Formula  Space group  Functional  Remark  Result  expt.
GaTeBr  Cmc21  r2SCAN+rVV10 shifted to the HSE06 gap  -  refractive index along the a axis at 589 nm 2.83; n_b(589 nm) 2.52; c-axis refractive index at 589 nm 2.72  -
K3Ag  Fm-3m  r2SCAN meta-GGA  -  unscreened plasma energy of the conduction electrons 2.89 eV; lowest volume plasmon energy E_p 4.43 eV; width of the transparent region above the plasmon frequency 0.70 eV; LSPR quality factor −ε′/ε″ (λ = 633 nm) 2.9; fraction of incident sunlight absorbed by an opaque specimen 33 %; VLT (10 nm film) 77 %  -
VAs2  C2/m  r2SCAN meta-GGA  -  CIELAB lightness L* 78; a* coordinate in CIELAB color space -1; CIELAB yellow-blue coordinate b* -1; CIELAB chroma C* 1  -
CaAg10Zn2  Fmmm  r2SCAN meta-GGA  -  ratio of absorption cross-section to particle volume for a small sphere suspended in water at wavelengths of 400 to 700 nm 24 μm²/μm³; ratio of absorption cross-section to particle volume for a small sphere suspended in water at wavelengths of 700 to 1350 nm 1.8 μm²/μm³  -
Sc2Se3  R-3m  r2SCAN+rVV10  -  n-type DOS effective mass 2.0 m0; N_C (300 K) 7e+19 per cm³; CB1–CB2 separation 0.79 eV; effective mass (holes) 0.61 m0; hole density-of-states effective mass 2.4 m0; hole effective density of states (Nv) at 300 K 9.3e+19 per cm³  -
Y₆P₂NS₃  C2/m  r2SCAN meta-GGA  -  Y 4d contribution to N(E_F) in states per eV per Y atom 0.50; P 3p contribution to N(E_F) in states per eV per P atom 0.079; N 2p contribution to N(E_F) in states per eV per N atom 0.050; S 3p contribution to N(E_F) in states per eV per S atom 0.071  -
Y₃AuTe₂  Fddd  r2SCAN+rVV10  -  Y 4d contribution to N(E_F) in states per eV per Y atom 1.07; Au 5d contribution to N(E_F) in states per eV per Au atom 0.069; Te 5s contribution to N(E_F) in states per eV per Te atom 0.007; Te 5p contribution to N(E_F) in states per eV per Te atom 0.088  -
BaLaTcN₄  P2₁/m  r2SCAN meta-GGA  -  shortest Tc–N bond length 1.78 angstrom; shortest La–N bond length 2.49 angstrom; shortest Ba–N bond length 2.85 angstrom  -
TaFe3  Fm-3m  r2SCAN meta-GGA  -  magnetization 1.30 T; spin polarization at E_F 28 %  -
TiCrMn₂  P4/mmm  r2SCAN meta-GGA  metallic, and in good metals electrons carry most of the heat  bulk modulus divided by modulus of rigidity 1.17; longitudinal speed of sound 5.22 km/s; v_t 3.29 km/s; v_m 3.63 km/s; Debye temperature θ_D 445 K; glass limit of κ_lat 1.1 W/mK  -
Sr₃YFeO₆  R3̄c  r2SCAN+U  -  computed band gap 2.42 eV  -
CrRhAs  P6̄2m  r2SCAN meta-GGA  -  real dielectric function ε_1(633 nm) 5.5; imaginary part of the dielectric function at 633 nm 20  -
TiPt₃Al  C2/c  r2SCAN meta-GGA  -  single-crystal elastic constant C46 -26.7 GPa  -
SrZn₂Bi₂  Fmmm  r2SCAN+rVV10  -  3d-projected electron count per Zn site in the occupied bands 10; centroid of the occupied Zn 3d PDOS (E_F = 0) -7.67 eV; 6s-projected electron count per Bi site in the occupied bands 1.9; centroid of the occupied Bi 6s PDOS (E_F = 0) -11.20 eV; 6p-projected electron count per Bi site in the occupied bands 4.1; centroid of the occupied Bi 6p PDOS (E_F = 0) -2.95 eV  -
BaPb4S5  Immm  r2SCAN + spin-orbit coupling  -  spin splitting ΔE_VB 0.00 meV; k-linear spin-splitting coefficient of the valence band 0.00 eV Å; conduction-band spin splitting 0.00 meV; spin-splitting parameter α of the conduction band 0.00 eV Å  -
Ca₂Au₅Zn₄  Immm  r2SCAN meta-GGA  -  free-carrier plasma frequency 4.54 eV; RMS Fermi velocity 6.66 ×10⁵ m/s; λ × ρ_0 17.4 ×10⁻¹⁶ Ω m²; lowest plasma frequency ω_p 3.52 eV; highest plasma frequency ω_p in any direction 5.60 eV; ρ × λ (best axis) 12.8 ×10⁻¹⁶ Ω m²  -
K₄InNp₃S₈  R3̄m  r2SCAN+rVV10  -  net magnetization 0.75 μB/atom  -
Ir₂TiGe  I4/mmm  r2SCAN meta-GGA  -  5d-projected electron count per Ir site in the occupied bands 8.0; centroid of the occupied Ir 5d PDOS (E_F = 0) -3.73 eV; 3d-projected electron count per Ti site in the occupied bands 2.9; centroid of the occupied Ti 3d PDOS (E_F = 0) -3.31 eV; 4s-projected electron count per Ge site in the occupied bands 1.4; centroid of the occupied Ge 4s PDOS (E_F = 0) -10.58 eV  -
SrTiV₂O₈  P3̄m1  r2SCAN meta-GGA  -  ⟨q_Bader⟩(Sr) 1.70 e; ⟨q_Bader⟩(Ti) 2.42 e; ⟨q_Bader⟩(V) 2.28 e; ⟨q_Bader⟩(O) -1.08 e  -
MgMn6GaGe5  Cm  r2SCAN meta-GGA  -  EFG tensor eigenvalue V_zz for Mg -0.83 ×10²¹ V/m²; Mg-site field-gradient asymmetry parameter 0.06; magnitude of the Mg quadrupole coupling constant 4.02 MHz; frequency of the uppermost Mg NQR line 1.20 MHz; EFG tensor eigenvalue V_zz for Ga 1.52 ×10²¹ V/m²; Ga-site field-gradient asymmetry parameter 0.36  -
BaAgP  P6̄m2  r2SCAN+rVV10  -  atomic volume 25.8 Å^3/atom  BaAgP (P63/mmc): volume = 25.76 Å³/atom (diffraction)
CsRbTl2Cl8  I-4  r2SCAN+rVV10  -  atomic volume 33.5 Å^3/atom  -
Ca(NH2)2  P21/c  r2SCAN shifted to the HSE06 gap  -  lowest photon energy with direct absorption coefficient α_dir ≥ 1 μm⁻¹ 4.42 eV; computed absorption edge offset above E_g 0.23 eV; lowest photon energy with direct absorption coefficient α_dir ≥ 10 μm⁻¹ 6.16 eV; α_dir(589 nm) 0.00 per μm; ideal solar cell efficiency for a 0.5 μm thick absorber with direct absorption only 0.0 %  -
LaPtCuAl2  P4/nmm  r2SCAN meta-GGA  -  magnitude of the Cu quadrupole coupling constant 6.45 MHz; frequency of the uppermost Cu NQR line 3.22 MHz  -